crystal	symmetry	case	functional	remark	result	measured
Zn3BeS4	P-43m	+0.8% uniaxial strain along [001]	HSEsol	-	calculated band-gap energy 3.86 eV	-
HfZn7	Fm-3m	-	DFT-LDA	-	calculated band-gap energy 0.00 eV	-
K2RbFrOI2	I4mm	-	DFT (PBEsol)	without LO-TO splitting	ω_max(Γ) 263 cm-1	-
AlGa2AsSeS2	Cm	-	PBE0-1/3	-	bulk elastic modulus 47 GPa	-
Al2InScN4	P-4m2	+2.4% biaxial strain in the (100) plane, other dimensions held	LDA (VWN)	-	calculated direct band gap 1.694 eV	-
Pd4Ba4Te3Se	Imm2	+3% biaxial strain in the (010) plane	HSE06 hybrid DFT	-	calculated direct band gap 0.548 eV; strain energy E_s 20.30 meV/atom; average in-plane normal stress (+ tensile, − compressive) 3.610 GPa	-
Ni2PtMn	P4/mmm	-	SevenNet-0 (machine-learned potential)	-	frequency of the lowest Γ-point optical mode (negative values denote imaginary frequencies) 73.06 cm-1	-
ZrPdSn	F-43m	-	PET-OMAD-S (machine-learned potential)	-	mean atomic volume 20.9 Å^3/atom	volume = 21.05 Å³/atom (diffraction)
CuNi2Y2	Immm	-	PET-OMat-S (machine-learned potential)	-	modulus of rigidity (Hill average) 28.59 GPa; isotropic Young's modulus in the Voigt–Reuss–Hill (VRH) scheme 77.64 GPa; Poisson's ratio (Voigt–Reuss–Hill average) 0.358; polycrystalline P-wave velocity 4.414 km s⁻¹; transverse sound velocity v_t of the polycrystalline aggregate 2.076 km s⁻¹; Debye temperature (elastic) 265.6 K	-
AlIn4As3Sb2	R3m	-	TM	doubtful: it includes the strain energy of another functional's geometry	formation energy per atom -0.09 eV/atom	-
scheelite-type BaWO4	I41/a	-	r2SCAN meta-GGA	-	frequency of the lowest Γ-point optical mode (negative values denote imaginary frequencies) 62.19 cm-1; average high-frequency dielectric constant 3.267; static refractive index n(0) averaged over directions 1.808; Δn (n_e − n_o) -0.001	refractive index = 1.84 (tetragonal, at 1064 nm)
RuW2Ta2	P-1	-	MS-PBEl	-	calculated band-gap energy 0.00 eV	-
Pt3TeS2Se3	Cm	-	r²SCAN+rVV10	-	mean atomic volume 21.2 Å^3/atom	-
CuTi3N2	P6_3/mmc	-	DFT-LDA	-	mean atomic volume 11.0 Å^3/atom	-
GaIn5Sb6	P-4m2	-	DFT (PBEsol)	-	frequency of the lowest Γ-point optical mode (negative values denote imaginary frequencies) 30.52 cm-1; lattice thermal conductivity at 300 K, averaged over x, y and z 8.569 W m⁻¹ K⁻¹; in-plane (⊥ c) lattice thermal conductivity at 300 K 9.267 W m⁻¹ K⁻¹; isotropic average of the lattice thermal conductivity tensor at 300 K in the absence of isotopic disorder 8.617 W m⁻¹ K⁻¹	-
RuRb2Br6	Fm-3m	-	SevenNet-l3i5 (machine-learned potential)	-	bulk elastic modulus 11 GPa	-
ZnMn2Sc3	P4/mmm	-	DFT-LDA	-	net magnetic moment μ 0.52 Bohr magnetons per atom	-
InNa3P2	Ibam	-3% biaxial strain in the (001) plane, other dimensions held	r2SCAN meta-GGA	-	frequency of the lowest Γ-point optical mode (negative values denote imaginary frequencies) 35.97 cm-1; average high-frequency dielectric constant 6.639; static refractive index n(0) averaged over directions 2.577	-
Tl2MgSiTe4	I-42m	+3% uniaxial strain along [100], other dimensions held	DFT (PBEsol)	-	calculated band-gap energy 0.52 eV	-
TaGe	I41/amd	-	MS2	-	electronic DOS in a window of about ±0.2 eV centered on the Fermi energy 0.781 states/eV per atom; avg. Fermi velocity v_F 4.444 10⁵ m/s	-
BaCu2	P6/mmm	-	HSEsol	without LO-TO splitting	ω_max(Γ) 146 cm-1	-
SnSi3	P3m1	on the lattice of GeSi3	HSE06 hybrid DFT	-	calculated band-gap energy 0.00 eV	-
ScCaSb	P4/nmm	-	DFT (PBEsol)	-	mean atomic volume 26.3 Å^3/atom	-
Ti2ZrS2Se4	C2	-	rVV10	-	ρ_calc 4.586 g/cm^3; mean nearest-neighbour (NN) spacing 2.531 angstrom; a-axis lattice constant 6.270 angstrom; b 10.88 angstrom; c-axis lattice parameter 6.019 angstrom; lattice angle β of the conventional cell 91.01 degrees	-